vacancy-ordered double perovskite Cs2TeBr6: calculated and measured properties

Volume. Calculations give 35.79 Å³/atom with the RPA on the volume (on PBEsol's orbitals), 36.7 Å³/atom with r2SCAN+D4, 40.35 Å³/atom with PBE, 39.16 Å³/atom with PBE0, 36.61 Å³/atom with PBE+D3(BJ), 34.92 Å³/atom with HSE06+D3, 32.71 Å³/atom with LDA, 37.19 Å³/atom with LAK, 36.26 Å³/atom with r2SCAN+D3, 37.64 Å³/atom with revPBE+D3, 40.03 Å³/atom with CHGNet 0.3.0 (machine-learned potential), 35.98 Å³/atom with PET-MAD-S 1.6+D3(BJ) (machine-learned potential), 39.21 Å³/atom with HSE06 and 37.59 Å³/atom with r²SCAN. Experiment gives 35.85 Å³/atom (diffraction) and 35.71 Å³/atom (diffraction).